{"compound": "rock-salt BaSe", "space_group": "Fm-3m", "system": "at 3 GPa", "method": "DFT (LDA)", "cell volume per atom [Å3/atom]": 32.2, "experiment": "BaSe (Fm-3m) at ambient pressure: volume = 35.94 Å³/atom (diffraction)"}